Simulation summary

Formula	Space group	Method	Result	expt.
α-SrSiO₃	C2/c, No. 15	r²SCAN	κph,a (300 K, r2SCAN BTE) 2.67 W/m-K; BTE-calculated b-direction phonon thermal conductivity κph at 300 K in r2SCAN 2.66 W/m-K; c-axis lattice thermal conductivity at 300 K from the Boltzmann transport equation with r2SCAN 3.41 W/m-K; phonon mean-free-path at a normalised accumulated thermal conductivity of 0.5 at 300 K (Peierls–Boltzmann equation, r²SCAN) 31.8 nm; isotope-pure κph at T = 300 K, averaged over directions (BTE, r2SCAN) 3.01 W/m-K; four-phonon scattering fraction for heat-carrying modes at 300 K from the Boltzmann transport equation with r2SCAN 7.3 %	-
BaGa₁₂O₁₉	P6₃mc, No. 186	HSE06	volume per atom 10.5 Å³ per atom	-
Cu3BSe4	I-42m	r²SCAN	modulus of rigidity (G) 29 GPa; Young's modulus 78 GPa	-
Mg3MnRh4	Im-3m	r²SCAN	crystallographic density Dx 7.78 g cm⁻³; formation energy ΔEcp relative to the most competing phases -4 meV atom⁻¹; atomization energy per atom 4.24 eV/atom; N(EF) 0.46 per eV per atom	-
La₃HgO	Imma, No. 74	Eliashberg theory (on r2SCAN's linear response, with PBEsol's spin-orbit correction)	Sommerfeld coefficient γ (r2SCAN, SOC-corrected where applicable) 8.56 mJ/(mol K²); anisotropic Eliashberg Tc (r2SCAN, with any spin-orbit correction) 0.5 K; electron-phonon coupling constant λ 0.47; superconducting transition temperature from isotropic Eliashberg theory 0.5 K; defect-free London length λL 88 nm; ξ0 (clean limit, r2SCAN + any SOC correction) 789 nm	-
TlLuTe₂	R-3m, No. 166	G0W0@r2SCAN (with r2SCAN's spin-orbit coupling added)	computed spin-orbit-corrected G0W0 minimum direct gap 2.26 eV; computed difference between the direct and fundamental band gaps (G0W0+SOC) 1.01 eV	-
(101)-oriented Ag₄TeS₅ surface	I4/m, No. 87	r2SCAN+rVV10	surface energy 0.60 J/m2	-
GeF2	P212121	r²SCAN	magnetic moment 0.00 μB per atom	-
NaMgSb	P4/nmm, No. 129	rev-vdW-DF2	volume per atom 27.3 Å³ per atom	volume = 27.57 Å³/atom (diffraction)
(10-2)-oriented CaCu₄P₂ surface	P2₁/c, No. 14	r²SCAN	surface energy 0.95 J/m2	-
imiterite Ag₂HgS₂	-	r²SCAN	magnetic moment 0.00 μB per atom	-
Fe₂Co₃Al	P-3m1, No. 164	r²SCAN	volume per atom 11.4 Å³ per atom	-
(010)-oriented Pm₂Se₅ surface	Cmcm, No. 63	r2SCAN+rVV10	work function φ 5.74 eV	-
mitrofanovite Pt₃Te₄	-	r²SCAN	ρph(300 K) along the best-conducting direction (r2SCAN) 14.44 micro-ohm cm; maximum-to-minimum directional resistivity ratio from the r²SCAN functional 3.40; ρph(77 K) from Ziman's formula with r2SCAN 3.70 micro-ohm cm; temperature coefficient of the phonon-limited resistivity at 300 K in r2SCAN 0.348 % per K; τ_Drude (300 K, r2SCAN) 15.4 fs; unscreened plasma frequency ωp from the r²SCAN functional 4.10 eV	-
CdP₂	I4₁22, No. 98	r2SCAN+rVV10	modulus of rigidity (G) 29 GPa; Young's modulus 74 GPa	-
Li₃Ti₄O₈	R-3m, No. 166	r²SCAN	chroma in the L*a*b* color space 43; L* value 45; red–green coordinate a* 38; b* color value (+ yellow, − blue) 21; fraction of incident solar radiation absorbed by a flat surface 70 %; luminous transmittance in daylight (10 nm film) 95 %	-